Simulation summary

* BiSbSe2Te (R3m): HSE06@PBE (remark: doubtful: the gap is so narrow that the bands may be crossed or inverted) computed energy gap 0.03 eV; vs observed: BiSbSe2Te (alloy, R-3m): band gap 0.16 eV (300 K, onset of infrared transmittance)
* KLaMg2O4 (P4/mmm), +1.5% biaxial strain in the (001) plane: PBE computed energy gap 1.11 eV
* PbSi2C2Sn (P3m1), -3.6% uniaxial strain along [0001], other dimensions held: rev-vdW-DF2 (remark: doubtful) total energy per atom referenced to zero strain 7.942 meV atom⁻¹
* LuYNi4Si4 (C2/m), +0.75% biaxial strain in the (001) plane: PBE density of states within about 0.2 eV of the Fermi energy 0.643 states/eV per atom, total energy per atom referenced to zero strain 1.503 meV atom⁻¹, mean biaxial stress (tension positive) 2.029 GPa
* Hf2ZrTiO8 (Cmmm), -1.2% biaxial strain in the (010) plane: PBEsol (remark: without LO-TO splitting) highest-frequency Γ mode without LO–TO splitting 815 1/cm
* Na3OI (Pm-3m), -2.4% biaxial strain in the (001) plane: HSE06@PBE computed direct band gap 3.605 eV
* LuNi2Si2 (I4/mmm): CHGNet 0.3.0 (machine-learned potential) atomic volume 14.5 Å^3/atom
* BaTiO3 (Amm2), at 3 GPa: PBE computed direct band gap 2.644 eV; vs observed: BaTiO3 (P4mm) at ambient pressure: smallest direct gap 3.05 eV (298 K, optical absorption)
* Hf8C3N3 (C2/m): AM05 computed energy gap 0.00 eV
* Cu6TaNbTe8 (P-42m): PET-MAD-S 1.6 (machine-learned potential) elastic stiffness constant C44 17.59 GPa
* Cs2PbSnCl6 (P4/mmm), +5.4% shear strain between [110] and [001]: PET-MAD-S 1.6 (machine-learned potential) total energy per atom referenced to zero strain 1.859 meV atom⁻¹, σ_shear 0.312 GPa
* In2Ga3Al3N8 (Pm), +3.38% shear strain between [001] and [010]: PBE (remark: doubtful: the differences between the cells may be largely numerical noise or rounding) directionally averaged hole effective mass (harmonic mean) 0.582 m₀
* wurtzite AlSb (P63mc): HSE06@PBE computed energy gap 1.59 eV; vs observed: AlSb (F-43m): band gap 1.6 eV
* Li3OCl (Pm-3m), +0.75% biaxial strain in the (111) plane: r²SCAN total energy per atom referenced to zero strain 0.477 meV atom⁻¹, mean biaxial stress (tension positive) 0.994 GPa
* CuCrSnS4 (Imma), +4.5% shear strain between [100] and [001]: PBEsol maximum local spin moment 2.520 μB, total energy per atom referenced to zero strain 5.874 meV atom⁻¹, σ_shear 2.276 GPa
* Cr2Se3 (R-3), +2.25% uniaxial strain along [0001]: PBEsol magnetic moment 0.00 μB per atom